First-principles data

compound & space group & case & method & remark & result & expt. \\
\hline
BiNaTe2 & #141 & - & r2SCAN & - & formation enthalpy -0.60 eV atom⁻¹ & - \\
zinc aluminum selenide & #40 & - & PET-OMAD-S (machine-learned potential) & - & E − E(I-4 ordering) 18.25 meV per atom & - \\
4H-germanium carbide & - & started as P63mc & r2SCAN & - & mean atomic volume 11.9 Å³/atom & - \\
HfTi3Si8 & Amm2 & - & PBEsol & - & mean atomic volume 14.4 Å³/atom & - \\
Hf2GeSiSe2 & #115 & - & PET-OMat-S (machine-learned potential) & - & GH 68.65 GPa; E_Hill 167.4 GPa; c11 199.4 GPa; c12 59.76 GPa; c13 66.57 GPa; c33 127.5 GPa & - \\
TiV3Co4Si4 & Pm & +1.6% uniaxial strain along [100] & PET-OMat-S (machine-learned potential) & - & mean atomic volume 12.4 Å³/atom & - \\
vacancy-ordered double perovskite cesium chloroplatinate & - & +0.75% biaxial strain in the (001) plane & GLLB-SC & doubtful & hole eff. mass (directional harmonic avg.) 4.327 m0 & - \\
In2TeS & #166 & at 1 GPa & PBEsol & - & electronic density of states near the Fermi level (within about 0.2 eV) 0.458 states/eV per atom; avg. Fermi velocity vF 7.712 10⁵ m/s & - \\
Al5Sb3As2 & #119 & - & revPBE & - & CBM effective mass 0.10 m0 & - \\
AgInAu4 & #146 & -1% biaxial strain in the (0001) plane & PBEsol & - & out-of-plane strain normal to (0001) 1.098 % & - \\
SnHfS4 & #74 & -2.25% biaxial strain in the (010) plane & MACE-MPA-0 (machine-learned potential) & - & mean atomic volume 23.2 Å³/atom & - \\
face-centered cubic nickel & - & no spin & MS2 & - & mean atomic volume 10.3 Å³/atom & Ni (Fm-3m): volume 10.94 Å³/atom (diffraction) \\
Mn4Li12SO11 & #38 & - & PBEsol & not the ground state & longest S bond length in the first coordination shell 2.210 Å & - \\
Pd4GeSi & #174 & - & PET-OMAD-S (machine-learned potential) & - & bulk modulus B 176 GPa & - \\
NbTaP2 & #187 & - & PBE & - & formation enthalpy -0.60 eV atom⁻¹ & - \\
SnIn3Fe3Zr2 & #193 & - & PBE & - & largest single-site spin moment (m_max) 2.390 μB & - \\
In2Sc2YN5 & #160 & - & PBE & - & mean atomic volume 12.8 Å³/atom & - \\
CoNi2Si6 & P-3m1 & - & WC & - & electronic density of states near the Fermi level (within about 0.2 eV) 0.199 states/eV per atom & - \\
NbTaC & #156 & +1.5% biaxial strain in the (10-10) plane & RPBE & doubtful: the k-mesh, or the interpolation on it, may be too coarse & electronic density of states near the Fermi level (within about 0.2 eV) 0.270 states/eV per atom & - \\
Mg3PAs & #67 & -2% biaxial strain in the (100) plane & PBE & - & unit-cell parameter a 8.629 Å; unit-cell edge length b 8.593 Å; unit cell dimension c 5.993 Å; density 2.673 g/cm^3; mean NN distance 2.600 Å; shortest As–X distance (X in the first shell) 2.631 Å & - \\
Ti3LaB & Pm-3m & - & LDA & - & formation enthalpy 0.09 eV atom⁻¹ & - \\
In4SeS3 & P1 & +1.5% biaxial strain in the (001) plane, other dimensions held & HSE06@PBE & - & calculated min. direct gap 2.142 eV & - \\
titanium monosilicide & #65 & +1.6% uniaxial strain along [001] & TPSS & - & electronic density of states near the Fermi level (within about 0.2 eV) 0.550 states/eV per atom & - \\
Mn2PBr & #156 & - & LDA (VWN) & - & net magnetization 0.05 μ_B/atom & - \\